{"formula": "K2HfClBr5", "sg": "I4mm, No. 107", "xc": "DFT-HSE06", "calculated smallest direct gap [eV]": 4.369}
{"formula": "In3Ag2Co2Sb3", "sg": "P3m1, No. 156", "case": "-3.6% uniaxial strain along [1-100], other dimensions held", "xc": "DFT-PBEsol", "density of states within about 0.2 eV of the Fermi level [states/eV per atom]": 0.513, "energy relative to the unstrained cell [meV/atom]": 10.13, "uniaxial stress, positive in tension [GPa]": -4.588}
{"formula": "Cs2PdS2", "sg": "Cmc21, No. 36", "case": "-1.2% biaxial strain in the (100) plane", "xc": "PET-OMat-S (machine-learned potential)", "energy relative to the unstrained cell [meV/atom]": 1.716, "mean in-plane stress, positive in tension [GPa]": -0.753}
{"formula": "ZrMn6GaPb5", "sg": "P-6m2, No. 187", "case": "on the lattice of ZrMn6GaGe5", "xc": "HISS", "density of states within about 0.4 eV of the Fermi level [states/eV per atom]": 0.436, "spin polarisation near the Fermi level [%]": -22.62, "largest spin moment on one atom [μB]": 3.240}
{"formula": "D024 TiPt3", "xc": "PET-OMAD-S (machine-learned potential)", "volume [Å³/atom]": 14.8, "expt.": "TiPt3 (P-3m1): volume 14.61 Å³/atom (diffraction)"}
{"formula": "Cs2SiCl5Br", "sg": "I4mm, No. 107", "xc": "DFT-HSE06", "calculated band gap [eV]": 4.33}
{"formula": "Hf2Ti4AuSb", "sg": "Pm", "xc": "DFT-r2SCAN", "volume [Å³/atom]": 18.3}
{"formula": "TiSnPtSe6", "sg": "R3, No. 146", "case": "on the lattice of TiSnPtS6", "xc": "rev-vdW-DF2", "density of states within about 0.2 eV of the Fermi level [states/eV per atom]": 0.272}
{"formula": "4H-germanium", "case": "+1.5% shear strain between [11-20] and [1-100]", "xc": "TPSS", "calculated band gap [eV]": 0.00}
{"formula": "Ca2V3O8", "sg": "C2/m, No. 12", "case": "+1.5% biaxial strain in the (001) plane", "xc": "DFT-PBEsol", "density of states within about 0.4 eV of the Fermi level [states/eV per atom]": 0.499, "spin polarisation near the Fermi level [%]": 71.80, "largest spin moment on one atom [μB]": 0.829, "energy relative to the unstrained cell [meV/atom]": 5.892, "mean in-plane stress, positive in tension [GPa]": 3.211}
{"formula": "C15 ZrMo2", "sg": "Fd-3m", "xc": "DFT-PBEsol", "density of states within about 0.2 eV of the Fermi level [states/eV per atom]": 0.556}
{"formula": "Pd2PtCd2O8", "sg": "C2/m", "case": "on the lattice of Pd2PtZn2O8", "xc": "HSE12", "onset of strong absorption (10 per μm) [eV]": 3.564, "reflectance at 589 nm [%]": 19.77, "refractive index at 589 nm": 2.601, "extinction coefficient at 589 nm": 0.000, "refractive index at 193 nm": 2.524, "extinction coefficient at 193 nm": 1.385}
{"formula": "Cr5Ir", "sg": "P4/mmm, No. 123", "xc": "SCAN+rVV10", "remark": "doubtful", "density of states within about 0.2 eV of the Fermi level [states/eV per atom]": 0.678, "spin polarisation near the Fermi level [%]": 74.65, "largest spin moment on one atom [μB]": 2.466}
{"formula": "Cr2Os", "sg": "Fd-3m, No. 227", "xc": "DFT (LDA)", "remark": "doubtful: it includes the strain energy of another functional's geometry", "formation energy [eV/atom]": 0.02}
{"formula": "Ti2Fe2Rh2AlGa", "sg": "P-4m2, No. 115", "xc": "DFT-PBEsol", "remark": "without LO-TO splitting", "highest zone-center phonon frequency [cm-1]": 391}
{"formula": "L12 NbRu3", "case": "-2.4% uniaxial strain along [110]", "xc": "DFT-PBEsol", "volume [Å³/atom]": 14.1}
{"formula": "NiZnCl6", "sg": "R-3, No. 148", "xc": "SevenNet-0 (machine-learned potential)", "remark": "without LO-TO splitting", "highest zone-center phonon frequency [cm-1]": 281}
{"formula": "Pb8S5Se3", "sg": "Cm, No. 8", "case": "Cm order with 42% unlike pairs", "xc": "PET-OMat-S (machine-learned potential)", "lowest optical phonon at the zone centre (negative if imaginary) [cm⁻¹]": 21.63}
{"formula": "Ti6C3N2", "sg": "C2/m, No. 12", "case": "-2% biaxial strain in the (010) plane", "xc": "GFN1-xTB (tight binding)", "volume [Å³/atom]": 10.2}
{"formula": "TiPdSi", "sg": "P4/nmm, No. 129", "xc": "MS-PBEl", "density of states within about 0.2 eV of the Fermi level [states/eV per atom]": 0.762}
{"formula": "Au6In", "sg": "R-3, No. 148", "case": "at 5 GPa", "xc": "DFT-PBEsol", "density of states within about 0.2 eV of the Fermi level [states/eV per atom]": 0.312}
{"formula": "Co3NiAl2", "sg": "Cm, No. 8", "case": "+1.6% biaxial strain in the (100) plane, other dimensions held", "xc": "HSEsol", "calculated band gap [eV]": 0.00}
{"formula": "AlB2N2Sb", "sg": "Imm2, No. 44", "case": "on the lattice of AlB2N2As", "xc": "DFT-r2SCAN", "density of states within about 0.2 eV of the Fermi level [states/eV per atom]": 0.159}
{"formula": "BaPbSn2O6", "sg": "Pmm2, No. 25", "case": "-4.5% biaxial strain in the (010) plane, other dimensions held", "xc": "HSE06@PBE", "calculated band gap [eV]": 3.62}